First-principles data

TiSi2O6 (C2) / SevenNet-l3i5 (machine-learned potential) / energy of formation -2.9 eV/atom
La3ScO4Cl4 (I4mm) / MACE-MPA-0 (machine-learned potential) / lowest optical phonon at the zone centre (negative if imaginary) -33.09 cm⁻¹
Ti3Zn (Pmm2) / revTPSS / density of states within about 0.2 eV of the Fermi level 0.992 states/eV per atom / mean Fermi velocity 1.519 10⁵ m/s
ordered Ga1.5Al0.5O3 (Cm), biaxially strained by +0.8% in the (001) plane / DFT (PBEsol) (remark: doubtful) / hole mass (harmonic mean over directions) 4.535 m_e
cinnabar-type mercury telluride / DFT (r2SCAN) (remark: without LO-TO splitting) / top optical phonon 177 cm-1; vs experiment: HgTe (zinc blende, F-43m): highest zone-centre phonon = 116 cm⁻¹ (film, 1.5 K, resonant Raman scattering)
MoNbCN (R3m) / DFT (r2SCAN) / energy of formation -0.6 eV/atom
TaIr3 (Pm-3m), fixed FeIr3 cell / optB88-vdW / density of states within about 0.2 eV of the Fermi level 0.333 states/eV per atom / mean Fermi velocity 6.597 10⁵ m/s / shear modulus (Hill average) 259.8 GPa / Young's modulus (Hill average) 656.2 GPa / elastic constant C11 712.4 GPa / elastic constant C12 335.7 GPa
Cs2AgAsCl6 (P4/mmm) / DFT (PBEsol) / lowest optical phonon at the zone centre (negative if imaginary) -79.76 cm⁻¹
Ga2SeS, sheet, -0.5% biaxial strain in its plane / DFT (PBE) / mean electron mass 0.19 m_e
Ga4I7 (R-3m) / DFT (LDA) / computed smallest direct gap 0.685 eV
ordered Hf0.4Ti0.6N (Immm) / PET-OMat-S (machine-learned potential) / volume 11 Å³/atom
HfZrN2 (P4mm) / DFT (PBE) / computed band gap 0.0 eV
SnGeSi4O12 (C2) / DFT (PBEsol) / volume 13 Å³/atom
Ga3N2Sb (P3m1) / DFT (LDA) (remark: doubtful: the k-mesh, or the interpolation on it, may be too coarse) / density of states within about 0.2 eV of the Fermi level 0.181 states/eV per atom
RhCu (P-6m2) / PET-OMat-S (machine-learned potential) (remark: without LO-TO splitting) / top optical phonon 246 cm-1
ordered Ge0.5Si0.5O2 (C2221) / rigid-ion Morse (force field) / volume 18 Å³/atom
ordered AlP0.5As0.5 (R3m), biaxially strained by +2.4% in the (0001) plane / GFN1-xTB (tight binding) / volume 22 Å³/atom
Rh2Sn (Pnma), [010] axis strained uniaxially by +1% / DFT (r2SCAN) / longest distance from Sn to its first shell of neighbours 2.943 Å / mean transverse strain -0.391 %
Nb6PbGe (P-6m2), on the lattice of V6PbGe / TPSS / density of states within about 0.2 eV of the Fermi level 0.961 states/eV per atom
BiNbCl8 (C2/m) / DFT (PBE) (remark: doubtful) / hole mass (harmonic mean over directions) 0.556 m_e
CaMg2Sb2 (P-3m1), fixed CaMg2Bi2 cell / SevenNet-l3i5 (machine-learned potential) (remark: without LO-TO splitting) / top optical phonon 197 cm-1
SiGe11 (P3m1) / GFN1-xTB (tight binding) / lowest optical phonon at the zone centre (negative if imaginary) 33.38 cm⁻¹
Cd2AsCl (P3m1) / DFT (PBEsol) / lowest optical phonon at the zone centre (negative if imaginary) 25.00 cm⁻¹
B1 zinc oxide, biaxially strained by +0.5% in the (001) plane / hybrid DFT (HSE06) (remark: doubtful: it includes the strain energy of another functional's geometry) / energy relative to the unstrained cell 0.399 meV/atom
dyscrasite (Ag3Sb) (Pmm2), [100] axis strained uniaxially by +0.8% / SevenNet-l3i5 (machine-learned potential) (remark: doubtful: it relaxed to a cell whose proportions differ from the given one's by over 8%) / volume 20 Å³/atom; vs experiment: unstrained Ag3Sb (Pmm2): volume = 18.69 Å³/atom (diffraction)
Mg3CdZn4Te8 (Pm) / HSE06@PBE / computed smallest direct gap 2.013 eV
InBP2 (P-4m2) / DFT (LDA) / lowest optical phonon at the zone centre (negative if imaginary) 120.2 cm⁻¹
ordered Sn0.5Si0.5O2 (Cmmm) / HSE06@PBE / computed band gap 3.7 eV
Li2IrMoO6 (R-3) / DFT (LDA) (remark: doubtful: it includes the strain energy of another functional's geometry) / energy of formation -2.1 eV/atom
NdPd2Si2 (I4/mmm), biaxially strained by +1.6% in the (001) plane / DFT (r2SCAN) / density of states within about 0.2 eV of the Fermi level 0.622 states/eV per atom / spin polarisation near the Fermi level 12.72 % / largest spin moment on one atom 2.796 μB
LaSc2RuO6 (R3) / DFT (PBE) / largest spin moment on one atom 0.779 μB
rhombohedral antimony (R-3m), at 4 GPa / DFT (PBEsol) / melting point 750.5 K; vs experiment: Sb (α, R-3m) at ambient pressure: melting point = 630.5 °C